## scheelite-type ScVO4 in I41/a, -1.5% biaxial strain in the (001) plane
r2SCANh results
computed band gap: 3.77 eV
observed: unstrained ScVO4 (I41/amd): optical gap 3.49 eV (77 K, lowest band of the luminescence excitation spectrum)

## rhombohedral lutetium indium bismuth oxide (Lu2InBiO6) in R3, #146
rev-vdW-DF2 results
electron effective mass: 0.92 electron masses

## orthorhombic intermetallic Mg2PtCu in Cmmm, #65, on the lattice of Mg2PtPd
r²SCAN results
remark: doubtful
mean Fermi velocity: 8.698 10⁵ m/s

## monoclinic ordered In0.5Ga0.5Te in Cm, #8
PET-OMAD-S+D3(BJ) (machine-learned potential) results
remark: doubtful: it relaxed to a cell whose proportions differ from the given one's by over 8%
formation energy: -0.24 eV per atom

## hexagonal intermetallic CuIn in P63/mmc, #194
rMS-RPBEl results
volume: 18.7 Å³ per atom

## monoclinic PbSnSTe in P21/m, #11
PET-MAD-S 1.6 (machine-learned potential) results
shear modulus (Hill average): 12.49 GPa
Young's modulus (Hill average): 31.64 GPa
Poisson's ratio (Hill average): 0.267
longitudinal speed of sound in a polycrystal: 2.443 km/s
transverse speed of sound in a polycrystal: 1.378 km/s
elastic Debye temperature: 145.8 K

## orthorhombic barium zinc platinum oxide (BaZnPt2O6) in Amm2, #38
r²SCAN results
volume: 12.8 Å³ per atom

## orthorhombic zirconium molybdenum silicide (ZrMoSi2) in Pmm2, #25
GGA-PBEsol results
density: 6.288 g/cm³
mean distance to the nearest neighbour: 2.627 Å
lattice constant a: 3.186 Å
lattice constant b: 4.076 Å
lattice constant c: 4.947 Å
mean distance from the Zr site to its 12 nearest neighbours: 2.896 Å

## tetragonal intermetallic ScTiPt4Al2 in P4/mmm, #123, on the lattice of ScTiNi4Al2
r²SCAN results
remark: without LO-TO splitting
highest zone-center phonon: 432 cm⁻¹

## As4S7 in P-1
HLE17 results
remark: doubtful
hole mass (harmonic mean over directions): 0.775 m_e

## RhPb2 in I4/mcm, on the lattice of RhSn2
MS-B86bl results
density of states within about 0.2 eV of the Fermi level: 0.430 states/eV per atom

## Pd5AgS in P4/mmm
PET-OMat-S (machine-learned potential) results
remark: without LO-TO splitting
highest zone-center phonon: 251 cm⁻¹